Task: estimate the DFT-HSE06 result for tetragonal dimagnesium titanate.
Answer: cell length a 5.969 Å and length of lattice vector c 8.389 Å
In the lab, it shows a = 5.977, c = 8.416 Å (powder XRD).